First-principles data

crystal & symmetry & system & lab value & method & volume [Å³ per atom] \\
\hline
CuGa3As2Se2 & P-4m2 & at 4.5 GPa & - & rev-vdW-DF2 & 21.5 \\
delafossite CuInO2 & R-3m & -0.5% uniaxial strain along [0001] & unstrained CuInO2 (R-3m): volume = 13.60 Å³/atom (diffraction) & PET-MAD-S 1.6+D3(BJ) (machine-learned potential) & 13.5 \\